nickel monoaluminide (NiAl) (P3m1) by MACE-MPA-0 (machine-learned potential) -> volume 12.8 Å³ per atom; vs lab value: NiAl (Pm-3m): volume = 11.96 Å³/atom (diffraction)